DFT results

Formula & Symmetry & Method & Result & expt. \\
\hline
vacancy-ordered double perovskite Cs2WCl6 & No. 225 & r²SCAN+U & transport spin polarization for the optimal current direction 0.0 %; maximum altermagnetic spin splitting 0.00 eV; average altermagnetic spin splitting 0.000 eV & - \\
LiMn2CuAs2 & No. 129 & r²SCAN & formation enthalpy -0.43 eV atom⁻¹ & - \\
Cu2S & No. 90 & r²SCAN & formation enthalpy -0.19 eV atom⁻¹ & Cu2S (phase not stated): formation enthalpy = -79.5 kJ/mol (298 K) \\
Cs3Bi2Cl9 & No. 164 & HSE06 & calculated smallest direct gap 3.84 eV & Cs3Bi2Cl9 (Pnma): smallest direct gap = 4.42 eV (295 K, continuum onset) \\
C15 HfFe2 & - & GGA-PBE & formation enthalpy -0.34 eV atom⁻¹ & - \\
Na6Pt3H10 & No. 139 & r²SCAN & formation enthalpy -0.40 eV atom⁻¹ & - \\
RbCr2F6 & No. 99 & r²SCAN+U & calculated smallest direct gap 0.58 eV & - \\
Tl3BaCl5 & No. 139 & DD-RSH-CAM with spin-orbit coupling & calculated energy band gap 4.39 eV & - \\
Mg3ZrCu2Hg2 & No. 99 & r²SCAN & incompressibility 78 GPa & - \\
Sr2MnRuO6 & No. 139 & r²SCAN & volume per atom 11.9 Å³ per atom & - \\
Li2TiSiO5 & No. 129 & r²SCAN & volume per atom 10.1 Å³ per atom & - \\
rutile TiO2 & No. 136 & GGA-PBE & D_calc 4.15 g/cm^3; decomposition energy (negative if stable) 39 meV atom⁻¹; crystal binding energy relative to isolated atoms 6.86 eV atom⁻¹ & density = 4.26 g/cm³ (rutile, white pigment), cohesive energy = 458 kcal/mol (rutile) \\
LiMnVO5 & No. 174 & r²SCAN+U & calculated smallest direct gap 2.17 eV & - \\
LuMoO4(OH) & No. 14 & r²SCAN & r2SCAN high-frequency relative permittivity 3.86 & - \\
cubic Laves phase LuCo2 & Fd-3m & r²SCAN & D_calc 11.09 g/cm^3; decomposition energy (negative if stable) -22 meV atom⁻¹; crystal binding energy relative to isolated atoms 4.79 eV atom⁻¹; electronic density of states at the Fermi level N(E_F) 1.10 per eV per atom & - \\
PrZn2 & Imma & GGA-PBE & formation enthalpy -0.36 eV atom⁻¹ & - \\
InCr2VS6 & No. 148 & r²SCAN+rVV10 & D_calc 4.08 g/cm^3; crystal binding energy relative to isolated atoms 4.37 eV atom⁻¹ & - \\
κ-Co3AlC & - & r²SCAN & shear modulus 122.3 GPa; elastic modulus 310 GPa & - \\
EuIr2Ge2 & No. 139 & r²SCAN & formation enthalpy -0.78 eV atom⁻¹ & - \\
CoAs & No. 62 & r²SCAN & magnetisation μ_0M computed with the r²SCAN functional 0.15 T & - \\
RbSbSe3 & No. 12 & HSE06 & calculated energy band gap 1.85 eV & - \\
TlMnSe2 & No. 166 & r²SCAN & maximum local moment m_max 4.05 μB; spontaneous magnetization 0.49 T; magnitude of the spin polarisation P at the Fermi energy 87 %; energy of the lowest non-ferromagnetic order relative to the ferromagnetic state 28 meV per magnetic atom & - \\
β-KBiS2 & - & DD-r²SCANH with spin-orbit coupling & calculated energy band gap 1.83 eV & band gap = 1.55 eV (powder, diffuse reflectance) \\
alpha-ScO(OH) & Pnma & DD-r²SCANH & calculated energy band gap 7.92 eV & - \\